Computed values

## SiIn [I-4m2, tetragonal]
PW91 results
volume: 22 Å³ per atom

## HfZrTiO₆ [P3m1, trigonal]
r2SCAN results
remark: doubtful: it includes the strain energy of another functional's geometry
formation energy: -3.5 eV per atom

## HgSnSeTe [R3m]
SevenNet-l3i5 (machine-learned potential) results
bulk modulus: 45 GPa

## Fe₂PdMn [P3m1, trigonal], under biaxial strain of -1% in the (0001) plane
rVV10 results
remark: not the ground state; doubtful
net magnetic moment: 0.5 μB per atom

## Ti₄FeIr₂Ni [R-3m, rhombohedral]
MACE-MPA-0 (machine-learned potential) results
shear modulus (Hill average): 43.21 GPa
Young's modulus (Hill average): 119.9 GPa
elastic constant C11: 261.7 GPa
elastic constant C12: 152.3 GPa
elastic constant C13: 122.5 GPa
elastic constant C33: 288.1 GPa

## ScSe [Fm-3m, cubic], cell parameters taken from ScS
PBE results
bulk modulus: 147 GPa

## Ni₂CuSn [Amm2, orthorhombic]
PBE results
formation energy: -0.1 eV per atom

## HfTe2 [P63/mmc]
rVV10 results
volume: 32 Å³ per atom

## SnMoS₄ [P-6m2, hexagonal], ε_[0001] = +1.5%, uniaxial
PBE+D3(BJ) results
mean transverse strain: -0.050 %

## In₂NSb [R3m, rhombohedral]
PET-OMat-S (machine-learned potential) results
formation energy: 0.2 eV per atom

## Mo2Re [Fmmm], +2% biaxial strain in the (001) plane
PBEsol results
lattice constant a: 3.163 Å
lattice constant b: 4.495 Å
lattice constant c: 12.97 Å
density: 13.62 g/cm³
mean distance to the nearest neighbour: 2.672 Å
shortest distance from Mo to its first shell of neighbours: 2.672 Å

## Sb2SSeTe [R3m], -1.5% biaxial strain in the (0001) plane
GW (G0W0@PBE) results
remark: doubtful: the step to a band edge, which was taken from another method's bands, may not hold here
calculated smallest direct gap: 0.347 eV

## VSi₅C₆ [P-4m2, tetragonal], ε_[001] = +0.75%, uniaxial
GFN1-xTB (tight binding) results
volume: 11 Å³ per atom

## CdSnS₂ [P4mm, tetragonal], under 2 GPa pressure
rev-vdW-DF2 results
volume: 22 Å³ per atom

## MgNiFe₄O₈ [R3m, rhombohedral], under biaxial strain of -2.4% in the (0001) plane
MACE-MPA-0 (machine-learned potential) results
remark: not the ground state
energy relative to the unstrained cell: 12.20 meV/atom
mean in-plane stress, positive in tension: -7.228 GPa

## Fe₂NiPtB₄ [Pm, monoclinic], under biaxial strain of -2% in the (001) plane
PBEsol results
volume: 8 Å³ per atom

## ReNCl₄ [I4, tetragonal]
r2SCAN+rVV10 results
lattice constant a: 8.185 Å
lattice constant c: 4.014 Å
density: 4.224 g/cm³
mean distance to the nearest neighbour: 2.088 Å
shortest distance from Re to its first shell of neighbours: 1.676 Å
longest distance from Re to its first shell of neighbours: 1.676 Å
experiment: a = 8.267, c = 4.051 Å (crystal structure determination)

## Cu6SnSb [Pmm2], +3% uniaxial strain along [001]
PET-OMAD-S (machine-learned potential) results
energy relative to the unstrained cell: 2.321 meV/atom
uniaxial stress, positive in tension: 1.756 GPa

## AlPS₄ [I222, orthorhombic]
r2SCAN+D3(BJ) results
lattice constant a: 5.615 Å
lattice constant b: 5.633 Å
lattice constant c: 9.178 Å
density: 2.130 g/cm³
mean distance to the nearest neighbour: 2.083 Å

## CuFeC₂O₆ [R-3, rhombohedral], under biaxial strain of -0.75% in the (0001) plane
PBE+D2 results
calculated band gap: 0.0 eV

## SrBaZr₂O₆ [Pmm2, orthorhombic]
PBEsol results
remark: doubtful
hole mass (harmonic mean over directions): 1.264 m_e

## WMoS₂Se₂ [Pm, monoclinic], under biaxial strain of -1.5% in the (001) plane
r2SCAN+D3(BJ) results
hole mass (harmonic mean over directions): 0.859 m_e
energy relative to the unstrained cell: 7.488 meV/atom
mean in-plane stress, positive in tension: -4.155 GPa

## Hf₄VN₅ [R-3m, rhombohedral]
PET-OMat-S (machine-learned potential) results
elastic constant C44: 171.4 GPa
Poisson's ratio (Hill average): 0.265
longitudinal speed of sound in a polycrystal: 5.865 km/s
transverse speed of sound in a polycrystal: 3.314 km/s
elastic Debye temperature: 491.2 K

## Hf₂VN₃ [I4/mmm, tetragonal]
PET-OMat-S (machine-learned potential) results
volume: 11 Å³ per atom